{"formula": "T1-Mo5Si3", "xc": "DFT (PBE)", "mass density [g/cm3]": 8.017, "nearest-neighbor distance averaged over all atoms [angstrom]": 2.502, "length of lattice vector a [angstrom]": 6.389, "lattice parameter c [angstrom]": 11.45, "average first-shell bond length around the Mo site [angstrom]": 2.771, "experimental value": "density 8.21 g/cm³ (tetragonal T1, from lattice constants, X-ray), a = 9.643, c = 4.91 Å (D8m)"}
{"formula": "CdPb4S5", "sg": "P-6m2", "xc": "MS2", "remark": "doubtful: it includes the strain energy of another functional's geometry", "enthalpy of formation [eV/atom]": -0.39}
{"formula": "CaBa2B2O6", "sg": "#12", "xc": "DFT (PBEsol)", "computed Eg^dir [eV]": 4.129}
{"formula": "ordered Zr0.5Ti0.5O2", "sg": "#7", "case": "strained +5.4% in shear between [001] and [010]", "xc": "vdW-DF-cx", "computed Eg^dir [eV]": 2.975, "experimental value": "unstrained Zr0.5Ti0.5O2 (alloy, Pbcn): band gap 3.65 eV (diffuse reflectance at room temperature)"}
{"formula": "cubic Laves phase Al2La", "xc": "PET-OMat-S (machine-learned potential)", "speed of sound (longitudinal, polycrystalline) [km/s]": 5.158, "polycrystalline transverse sound velocity [km/s]": 3.167, "θD from elastic constants [K]": 368.2, "experimental value": "Debye temperature 374 K (cubic Laves)"}
{"formula": "ReSSe", "sg": "#164", "xc": "rev-vdW-DF2", "enthalpy of formation [eV/atom]": -0.26}
{"formula": "MgCl2", "sg": "#136", "case": "+2% equibiaxial strain in (001)", "xc": "SCAN", "CBM effective mass [mₑ]": 0.39}
{"formula": "TaZrMoS6", "case": "ultrathin sheet", "xc": "DFT (PBE)", "DOS within ~0.2 eV of EF [states/eV per atom]": 0.536, "spin polarization near the Fermi level [%]": 20.29, "maximum atom-resolved spin moment [μ_B]": 1.136}